Calculated properties

| Crystal | Symmetry | System | experimental value | Method | Remark | Result |
|---|---|---|---|---|---|---|
| ordered Hf0.5Ti0.5O2 | P2/c | (001) surface, t_film = 5.1 Å | - | HSE | - | VBM depth below vacuum 7.14 eV |
| NbO2 | P6_3/mmc | isolated sheet, 3L | - | GGA-PBE | - | workfunction 7.48 eV |
| GeSb | Fm-3m | (001) surface, t_film = 5.7 Å | - | optB88-vdW | - | DOS within ~0.2 eV of E_F 0.370 states/eV per atom |
| Cu2Rh | I4/mmm | (001) surface, t_film = 5.5 Å | - | GGA-PBE | - | workfunction 4.47 eV |
| AlGa2AsSb2 | P3m1 | - | - | GGA-PBEsol | - | incompressibility 57 GPa |
| CrB-type NbB | - | selenium at the boron position, 1-in-14 replacement | - | GGA-PBEsol | - | energy of substitution 3.41 eV |
| NiMgO2 | R-3m | (11-20) surface, t_film = 7.4 Å | - | GGA-PBEsol | - | workfunction 3.91 eV |
| GaAlO3 | Cm | Sn substituting for Ga (6-fold site), 16.7% Sn | - | GGA-PBEsol | - | unit-cell edge length a 12.24 Å; unit cell dimension b 3.025 Å; c lattice constant 5.785 Å; ⟨d⟩ from the doped site to its 6 NNs 2.152 Å; relative change in mean atomic volume 4.029 % |
| wurtzite InSb | - | (10-10) surface, t_film = 15.9 Å | InSb (F-43m): ionisation energy 4.8 eV (photoemission threshold) | PBEsol+D3 | - | VBM depth below vacuum 4.53 eV |
| ordered Ta0.25Nb0.75C | Pmm2 | titanium at the tantalum position, 1-in-4 replacement | - | GGA-PBEsol | - | energy of substitution -0.29 eV |
| GeS2 | P3_221 | (0001) surface, t_film = 9.2 Å | - | DFT-LDA | - | surface energy σ 0.67 J/m^2 |
| Sn2BiSb3Te8 | Pm | sheet, 1 layer | - | r2SCAN+rVV10 | - | electron affinity χ 4.21 eV |
| Si2N2O | Cmc21 | - | volume 11.81 Å³/atom (diffraction) | DFT-LDA | - | average volume per atom 11.8 Å³ per atom |
| ordered Si2.5Ge0.5N4 | I-4 | indium at the silicon position (site 2 of 2), 20% In-doped | - | r²SCAN | - | unit-cell edge length a 6.660 Å; c lattice constant 6.836 Å; ⟨d⟩ from the doped site to its 4 NNs 2.041 Å; relative change in mean atomic volume 10.26 % |
| Al6SbAs5 | P31m | (10-10) surface, 6.1 Å film | - | GGA-PBEsol | - | VBM depth below vacuum 5.28 eV |
| InN | - | (11-20) surface, t_film = 7.0 Å | - | DFT-LDA | - | surface energy σ 1.61 J/m^2 |
| B2 AlNi | Pm-3m | (110) surface, t_film = 10.1 Å | - | GGA-PBEsol | - | avg. NN distance r_NN 2.442 Å; slab thickness between the outermost nuclei 8.263 Å; minimum atomic pair distance r_min 2.392 Å |
| Si | - | (001) surface, H-terminated 13.7 Å slab | - | GGA-PBE | - | VBM depth below vacuum 4.94 eV |
| W2MoTa2HfC6 | Pm | - | - | LDA (VWN) | doubtful: it includes the strain energy of another functional's geometry | enthalpy of mixing ΔH_mix from the Pm end members HfTa2Mo3C6 and HfTa2W3C6 0.324 meV per atom |
| GaAl2In3N6 | Cm | (010) surface, t_film = 14.9 Å | - | PBE0@PBE | - | electron affinity χ 3.93 eV |
| FeB-type TiSi | Pnma | (010) surface, t_film = 9.1 Å | - | GGA-PBE | - | DOS within ~0.2 eV of E_F 0.577 states/eV per atom |
| AlZr2N MAX phase | - | neutral zirconium-site vacancy, 32-atom cell, chemical potentials of the pure elements | - | GGA-PBE | - | E_form 3.46 eV |
| InGaAl2O6 | R32 | - | - | GGA-PBE | doubtful | hole eff. mass (directional harmonic avg.) 2.843 m_0 |
| MgCdZnO3 | P3m1 | (11-20) surface, 7.7 Å film | - | GGA-PBEsol | - | avg. NN distance r_NN 1.977 Å; slab thickness between the outermost nuclei 6.560 Å; minimum atomic pair distance r_min 1.854 Å |
| CuInTe2 | I-42d | (110) surface, 4.4 Å film | bulk CuInTe2 (I-42d): band gap 0.95 eV | HSE | - | theoretical band-gap energy 1.72 eV |
| bcc Ta | - | - | - | GGA-PBEsol | - | DOS within ~0.4 eV of E_F 1.278 states/eV per atom |
| CuTi | - | thin (11-20)-oriented layer, t ≈ 8 Å, outermost Ti atoms replaced with Nb | - | GGA-PBE | - | workfunction 3.72 eV |
| VSeO4 | P2_1/c | - | - | AM05+U | - | maximum atom-resolved spin moment 1.047 μ_B |
| AlB5N6 | R3 | - | - | GGA-PBEsol | - | unit-cell edge length a 4.592 Å; c lattice constant 12.97 Å |
| ordered HfS1.5Te0.5 | P3m1 | neutral tellurium-site vacancy, 24-atom supercell | - | PBE+D3(BJ) | - | DOS within ~0.4 eV of E_F 0.337 states/eV per atom |
| nickeline (NiAs) | P63/mmc | (11-20) surface, 5.5 Å film | - | DFT-LDA | - | DOS within ~0.4 eV of E_F 0.679 states/eV per atom |
| Sc4InGa2AlN8 | Cm | - | - | WC | - | electron band mass 0.39 m_0 |